Computed values

Pt3ZnSO5 (space group Pm) | r2SCAN | m<sub>e</sub>*: 0.58 m_0
hexagonal In<sub>2</sub>ZnMg<sub>3</sub>(010) surface (space group P-62m), 19.9 Å slab | PBE | mean nearest-neighbour distance: 3.002 angstrom | distance between the top and bottom atomic planes of the slab: 18.22 angstrom | smallest interatomic separation: 2.914 angstrom
2H graphite (carbon), sheet, 1 monolayer | LDA | E<sub>vac</sub> − E<sub>F</sub>: 4.7 eV [experiment: C (graphene, P63/mmc): work function 4.34 eV (monolayer, film)]
tetragonal SnGeS<sub>4</sub> (space group I4<sub>1</sub>/a), sheet, 1 monolayer | r²SCAN+D3(BJ) | E<sub>vac</sub> − E<sub>CBM</sub>: 4.3 eV
γ-gallium(II) selenide (space group R3m), sheet, 4 monolayers | HSE06@PBE | theoretical minimum direct band gap: 1.790 eV [experiment: GaSe (R3m): band gap 3.0 eV (film, doped, 2 layers, 77 K, Scanning tunnelling spectroscopy)]
Ta2VC3, (001) film, about 14 Å thick ({110} on the underlying cubic axes) | PBE | cell length a: 3.109 angstrom | b: 4.401 angstrom | mean nearest-neighbour distance: 2.143 angstrom | out-of-plane distance between the outermost atoms: 12.39 angstrom
half-Heusler SnCuMg, V<sub>Cu</sub><sup>×</sup> defect, relative to the pure elements, supercell of 24 atoms | PET-OMat-S (machine-learned potential) | formation enthalpy: 0.8 eV
romarchite (stannous oxide), V<sub>O</sub><sup>×</sup> defect, supercell size: 32 atoms | LDA | D(E) averaged from about 0.4 eV below to about 0.4 eV above E<sub>F</sub>: 0.057 states/eV per atom
trigonal WTaS<sub>2</sub>Se<sub>2</sub> (space group P3m1), W<sub>Ta</sub><sup>×</sup> defect, supercell size: 24 atoms | PBE | D(E) averaged from about 0.4 eV below to about 0.4 eV above E<sub>F</sub>: 0.290 states/eV per atom
cubic Tl<sub>4</sub>BrCl<sub>3</sub> (space group Pm-3m) | PW91 | formation energy referenced to the Fm-3m phases of TlBr and TlCl: 6.380 meV per atom
hexagonal TiRbPBr<sub>2</sub> (space group P-6m2) | PBEsol | minimum optical phonon frequency ω<sub>min</sub> at the Γ point (imaginary modes negative): 67.48 cm⁻¹
hexagonal CuCo(11-20) surface (space group P-6m2), 5.0 Å slab | PBE | mean nearest-neighbour distance: 2.389 angstrom | distance between the top and bottom atomic planes of the slab: 3.719 angstrom | smallest interatomic separation: 2.337 angstrom
ruthenium metal | r2SCAN | D(E) averaged from about 0.2 eV below to about 0.2 eV above E<sub>F</sub>: 0.779 states/eV per atom | average electron speed at the Fermi level: 6.713 10⁵ m/s
chalcopyrite CuInS2 (space group I-42d), (110) surface, 3.9 Å film | PBEsol (remark: doubtful: it includes the strain energy of another functional's geometry) | surface energy σ: 0.5 J/m^2
monoclinic gallium niobate(110) surface (space group C2/m), 7.2 Å slab | PBE | E<sub>vac</sub> − E<sub>CBM</sub>: 3.9 eV
bcc tantalum metal | LDA | D(E) averaged from about 0.4 eV below to about 0.4 eV above E<sub>F</sub>: 1.251 states/eV per atom
orthorhombic WGeSi(100) surface (space group Ibam), 12.0 Å slab | r2SCAN | D(E) averaged from about 0.2 eV below to about 0.2 eV above E<sub>F</sub>: 0.563 states/eV per atom
rock-salt rubidium chloride(001) surface (space group Fm-3m), 6.5 Å slab | LDA (remark: doubtful: it includes the strain energy of another functional's geometry) | surface energy σ: 0.2 J/m^2
trigonal ZnMg<sub>2</sub>O<sub>3</sub> (space group P-3m1), V<sub>O</sub><sup>×</sup> defect (next to 3 Mg and 3 Zn), supercell size: 24 atoms | B3LYP+D3(BJ) | theoretical largest eigenvalue gap in the neighborhood of the Fermi level: 3.373 eV | theoretical electronic gap between occupied and empty levels: 3.373 eV
rhombohedral IGZO (space group R3m), V<sub>O</sub><sup>×</sup> defect (next to 1 Ga and 3 In), relative to the pure elements, supercell of 28 atoms | PBE | formation enthalpy: 4.1 eV
orthorhombic TiHfGe<sub>2</sub>Si<sub>2</sub> (space group F222) | SCAN | D(E) averaged from about 0.4 eV below to about 0.4 eV above E<sub>F</sub>: 0.314 states/eV per atom
orthorhombic Al<sub>2</sub>InN<sub>3</sub> (space group Cmc2<sub>1</sub>) | PBEsol | ε<sub>∞</sub> (isotropic average): 5.529 | mean long-wavelength refractive index: 2.351
rhombohedral Ti<sub>4</sub>TaC<sub>5</sub> (space group R-3m) | PBE | D(E) averaged from about 0.4 eV below to about 0.4 eV above E<sub>F</sub>: 0.211 states/eV per atom
titanium mononitride | LDA | D(E) averaged from about 0.4 eV below to about 0.4 eV above E<sub>F</sub>: 0.428 states/eV per atom
cubic RuTaSb (space group F-43m), W<sub>Ta</sub> defect, 1-in-8 replacement | PBEsol | cell length a: 6.115 angstrom | average nearest-neighbor distance at the 4-coordinate dopant site: 2.618 angstrom | relative change in mean atomic volume: -0.380 %
monoclinic ZrCS(010) surface (space group C2/m), 7.2 Å slab | PBE | E<sub>vac</sub> − E<sub>F</sub>: 3.9 eV
Ti2ZrCN2 (space group P3m1), (11-20) surface, 4.6 Å film | PET-OMat-S (machine-learned potential) | surface energy σ: 2.9 J/m^2
Cu2Sb, (100) film, about 8 Å thick | LDA | D(E) averaged from about 0.2 eV below to about 0.2 eV above E<sub>F</sub>: 0.389 states/eV per atom
orthorhombic NiCo<sub>3</sub>Si<sub>8</sub> (space group Pmmm), Ge<sub>Si</sub> defect (next to 4 Co), 1-in-16 replacement | LDA | D(E) averaged from about 0.4 eV below to about 0.4 eV above E<sub>F</sub>: 0.282 states/eV per atom
trigonal GaInSeTe (space group P3m1) | PBE+D3(BJ) | cell length a: 4.056 angstrom | lattice parameter c: 16.68 angstrom
BiSbS3 (space group R3m), sheet, 2 layers | r²SCAN+rVV10 | theoretical E<sub>g</sub>: 0.8 eV
rutile titania(100) surface (space group P4<sub>2</sub>/mnm), 9.2 Å slab | HSEsol | ionisation energy: 8.8 eV [experiment: TiO2 (P42/mnm): ionisation energy 7.57 eV (single crystal, (001) face, UPS work function plus XPS valence-band edge)]